Calculated properties

GW (G0W0@PBE) predicts that CO2 (Pa-3) (at 3 GPa) has a calculated band gap of 10.63 eV.
HISS predicts that Cr3W6Ta2 (C2/m) has a calculated band gap of 0.00 eV.
HSE06 gives Ti4AsSb2Bi (P2/m) a calculated band gap of 0.00 eV.
r2SCAN gives MnNiGa4 (P4/mmm) a calculated band gap of 0.00 eV.
PBEsol+DMFT predicts that MnGe (Pm-3m) (on the lattice of MnSi) has a calculated band gap of 0.00 eV. Experiment gives unstrained MnGe (P213) a band gap of 0 eV (a metal, no gap).
r2SCAN predicts that LuPdAl (Pnma) has a calculated band gap of 0.00 eV.
DD-r2SCANH predicts that C5FeO5 (C2/c) (at 3 GPa) has a calculated band gap of 6.31 eV.
LC-ωPBE predicts that PbTe (P63mc) (remark: doubtful) has a calculated band gap of 3.61 eV. Experiment gives PbTe (rock salt, Fm-3m) a band gap of 0.31 eV (300 K).